Computed values

| Formula | Space group | System | Method | Remark | Calculated band-gap energy [eV] | experiment |
|---|---|---|---|---|---|---|
| Nb2Mo3Se10 | Cm | -3.6% biaxial strain in the (001) plane, other dimensions held | r²SCAN+D3(BJ) | - | 0.00 | - |
| tetragonal SrAuAl2Ge | I4mm | under 0.5 GPa pressure | DFT (LDA) | - | 0.00 | - |
| tetragonal MnOF | P41212 | - | DFT (r2SCAN) | not the ground state | 0.36 | - |
| monoclinic NaLiGaSbS4 | P2/m | with the lattice vectors of NaLiScSbS4 | revPBE0 | - | 1.79 | - |
| tetragonal CoPt7 | I4/mmm | under biaxial strain of +1.6% in the (001) plane | PBEsol+DMFT | - | 0.00 | - |
| orthorhombic ZrPd6Ga | Cmmm | P4/mmm-ordered | hybrid DFT (HSE06) | - | 0.00 | - |
| cubic Ca6Zn2N | Fm-3m | with the lattice vectors of Ca6Mg2N | BEEF-vdW | - | 0.00 | - |
| tetragonal Al7AsSb6 | I-4m2 | - | hybrid DFT (HSE06) | - | 1.56 | - |
| orthorhombic Co2Ni3Si10 | Immm | under biaxial strain of +2.4% in the (001) plane | DFT (r2SCAN) | - | 0.00 | - |
| cubic BaFeO3 | Pm-3m | - | DFT (r2SCAN) | - | 0.00 | - |
| orthorhombic Bi2WO6 | Aea2 | under biaxial strain of -1% in the (100) plane | hybrid DFT (HSE06) | - | 3.43 | - |
| rhombohedral BiAgSeTe | R-3m | - | DFT (r2SCAN) | - | 0.67 | - |
| Zn4SSe3 | Pmc21 | - | CAM-B3LYP | - | 5.22 | - |
| triclinic C12H10P2Te2 | P1 | - | TASK | - | 1.60 | - |
| rhombohedral Rh4Sb4SeS3 | R3 | - | hybrid DFT (HSE06) | - | 1.44 | - |
| LiAgB2S4 | I-4 | - | PBEsol+D3(BJ) | - | 2.02 | - |
| rhombohedral LaZrN2 | R-3m | - | WC | - | 0.00 | - |
| orthorhombic SbSeI | Pnma | (001) plane strained biaxially by +2.25%, remaining dimensions unchanged | HSE06@PBE | - | 2.00 | unstrained SbSeI (Pnma): band gap = 1.66 eV |
| tetragonal Y2CuZn4Ga3 | P-4m2 | under biaxial strain of +1% in the (100) plane | DFT (r2SCAN) | - | 0.00 | - |
| monoclinic Ge2BiSbTe6 | Cm | - | hybrid DFT (HSE06) | - | 0.00 | - |
| triclinic Zn2CdHg2Se2Te3 | P1 | ordering with P1 symmetry, 54% of pairs unlike | hybrid DFT (HSE06) | - | 1.02 | - |
| monoclinic FrAgSnCl2F4 | C2 | under biaxial strain of +0.8% in the (001) plane | hybrid DFT (HSE06) | - | 4.39 | - |
| chalcopyrite ZnSnAs2 | I-42d | +1.6% uniaxial strain along [110] | hybrid DFT (HSE06) | - | 0.61 | unstrained ZnSnAs2 (I-42d): band gap = 0.7 eV |
| tetragonal Ni3B | I-42m | - | hybrid DFT (HSE06) | - | 0.00 | Ni3B (Pnma): band gap = 0 eV (a metal, no gap) |